Benchmark for C12H36Br2P4Tc (I-42m)

Lattice constant a: calculated: rVV10 9.389 Å | lab: 9.477 Å (150 K, X-ray diffraction)
Lattice constant c: calculated: rVV10 11.95 Å | lab: 12.123 Å (150 K, X-ray diffraction)